DFT results

Hf2Si2SeS [P4mm] was studied in PBEsol, where its E_form equals -1.16 eV/atom.
Ga5Al2P3Sb4 [R3m] (+1.5% biaxial strain in the (0001) plane) was studied in r²SCAN, where its unit cell dimension a equals 4.204 angstrom, its c equals 70.60 angstrom, its density ρ equals 4.529 g/cm³, its mean nearest-neighbor separation equals 2.493 angstrom, its shortest center-to-vertex distance in the Ga coordination polyhedron equals 2.373 angstrom and its longest Ga bond length in the first coordination shell equals 2.655 angstrom.
CaLaRu2Sn2 [P4mm] (+4.5% biaxial strain in the (001) plane, other dimensions held) was studied in HSE06, where its calculated energy gap equals 0.00 eV.
Within HSE06, Sc2IrAg [P4/mmm] is found to have a lowest zone-centre optic mode frequency (negative when imaginary) of 61.06 cm^-1.
Ti2Ge5C7 [R3m] (-2.4% biaxial strain in the (0001) plane) was studied in r²SCAN, where its calculated smallest direct gap equals 1.568 eV.
Within TPSS, TiGeSi [Imm2] is found to have a N(E) within ~0.2 eV of E_F of 0.486 states/eV per atom and a Fermi-surface average of v_F of 5.955 10⁵ m/s.
Within HSEsol, Ga3Al2N2As3 [I-4m2] (on the lattice of Ga3Al2N2P3) is found to have a calculated energy gap of 0.00 eV.
Rh2Ni3 [I4/mmm] was studied in PBEsol, where its N(E) within ~0.2 eV of E_F equals 1.920 states/eV per atom, its spin polarisation in the vicinity of the Fermi level equals -13.89 %, its G_VRH equals 104.1 GPa, its polycrystalline Young's modulus (Hill) equals 272.9 GPa, its elastic stiffness constant C11 equals 401.5 GPa and its elastic stiffness constant C12 equals 153.3 GPa.
Zr2Sn [P63/mmc] was studied in PBEsol, where its incompressibility equals 117 GPa.
In2Ga2Al2SbAs5 [P1] was studied in PBEsol, where its E_form equals -0.27 eV/atom.
Within SevenNet-0 (machine-learned potential), CoIr3Sb4S4 [R3] is found to have a V/N of 18.4 Å3/atom.
Within PET-MAD-S 1.6 (machine-learned potential), Pd2Zn3 [R-3m] is found to have a V/N of 14.1 Å3/atom.
NiAu4Cu [P4/mmm] was studied in SevenNet-l3i5 (machine-learned potential), where its lowest zone-centre optic mode frequency (negative when imaginary) equals 28.12 cm^-1.
KICl2 [C2/c] was studied in LDA (remark: doubtful: it includes the strain energy of another functional's geometry), where its E_form equals -1.32 eV/atom.
Within LDA, V2Ni [Fmmm] (+2% biaxial strain in the (010) plane) is found to have a V/N of 11.7 Å3/atom.
PbZnSnTe3 [Imm2] was studied in MVS, where its N(E) within ~0.2 eV of E_F equals 0.105 states/eV per atom.
Mg2WPt3 [P4/mmm] was studied in MACE-MPA-0 (machine-learned potential), where its G_VRH equals 82.58 GPa, its polycrystalline Young's modulus (Hill) equals 212.7 GPa, its elastic stiffness constant C11 equals 300.3 GPa, its elastic stiffness constant C12 equals 102.2 GPa, its elastic stiffness constant C13 equals 127.3 GPa and its elastic stiffness constant C33 equals 206.7 GPa.
ScV3O6 [R3] was studied in LDA, where its N(E) within ~0.2 eV of E_F equals 0.970 states/eV per atom, its spin polarisation in the vicinity of the Fermi level equals 35.38 % and its largest on-site spin moment equals 1.338 μ_B.
Sc2WN4 [Fddd] was studied in HSE06, where its E_form equals -1.20 eV/atom.
Within r2SCAN+D3(BJ), LiS8 [P-1] (at 4.5 GPa) is found to have a N(E) within ~0.2 eV of E_F of 0.226 states/eV per atom.
Within r²SCAN, Y3GaAl2N6 [P3m1] is found to have an E_form of -1.27 eV/atom.
Within r²SCAN, α-TiPt (+1.12% shear strain between [100] and [010]) is found to have a lowest zone-centre optic mode frequency (negative when imaginary) of 70.37 cm^-1.
Within SCAN+rVV10, moganite (SiO2) is found to have a V/N of 12.2 Å3/atom. Experimentally, it has a volume of 12.67 Å³/atom (298 K, diffraction).
Ba4Mg2BiAsSb2 [Pm] was studied in PBEsol, where its E_form equals -0.90 eV/atom.
ZrTeSeCl2 [Cm] was studied in LDA (remark: doubtful: it includes the strain energy of another functional's geometry), where its mixing energy relative to ZrSe2Cl2 and ZrTe2Cl2 in the C2/m structure equals -0.796 meV/atom.
Within HSE06, SiGe5N8 [Cc] (remark: doubtful: it includes the strain energy of another functional's geometry) is found to have a mixing energy relative to Si3N4 and Ge3N4 in the P31c structure of 0.749 meV/atom.
Within PBEsol, BaCd2C3N6 [C2/m] is found to have a V/N of 14.8 Å3/atom.
Within BLYP, Zr4PdHg [P4/mmm] is found to have a V/N of 22.4 Å3/atom.
Within PBEsol, Cu2B2STe2Se [C2] (remark: doubtful) is found to have a static relative permittivity of 12.0.
Within HSE06, SrAgBi [I41md] (at 1 GPa) is found to have a calculated energy gap of 0.00 eV.
Within LDA, NiAsTe [P3m1] is found to have a V/N of 18.6 Å3/atom.
Within HSE06, MgPbZnSe3 [P3m1] is found to have a lowest zone-centre optic mode frequency (negative when imaginary) of 16.56 cm^-1.